Simulation summary

| compound | symmetry | system | theory | remark | result | measured |
|---|---|---|---|---|---|---|
| SnGe2SiS8 | P-4 | - | HSE06 | - | calculated energy band gap 3.48 eV | - |
| tetragonal Fe2 Ni3 Pt1 | P4/mmm, no. 123 | - | HSEsol | doubtful: it relaxed to a cell whose proportions differ from the given one's by over 8% | electronic DOS in a window of about ±0.2 eV centered on the Fermi energy 0.335 states/eV per atom; near-E_F spin polarization -37.72 %; largest on-site spin moment 3.417 μB | - |
| cubic C3 Lu4 | I-43d, no. 220 | - | SevenNet-l3i5 (machine-learned potential) | - | longitudinal acoustic velocity (polycrystalline average) 3.636 km/s; isotropic aggregate V_S 1.458 km/s; θ_D from the mean sound velocity 195.6 K | - |
| rocksalt BaSe | - | - | r2SCAN | - | ε_s 12.3 | static permittivity 10.7 |
| tetragonal Ba1 N2 Si1 | I-42d, no. 122 | +2.4% (110) biaxial strain | BLYP | - | strain-induced change in total energy 7.529 meV/atom; half-trace of the in-plane stress tensor (compression negative) 3.185 GPa | - |
| orthorhombic Cu1 S3 Sr1 Y1 | Cmcm, no. 63 | - | PET-OMAD-S (machine-learned potential) | - | K_0 59 GPa | - |
| orthorhombic Al2 Au1 Y1 | Cmcm, no. 63 | - | r2SCAN | - | intrinsic resistivity at 300 K 21.2 μΩ cm | - |
| orthorhombic ordered Ta0.5Nb1.5Ni | Fmm2, no. 42 | - | r2SCAN | - | electronic DOS in a window of about ±0.4 eV centered on the Fermi energy 0.955 states/eV per atom; frequency of the highest optical mode at Γ in the computed cell 326.3 1/cm; formation energy referenced to the I4/mcm phases of Ta2Ni and Nb2Ni 1.259 meV/atom | - |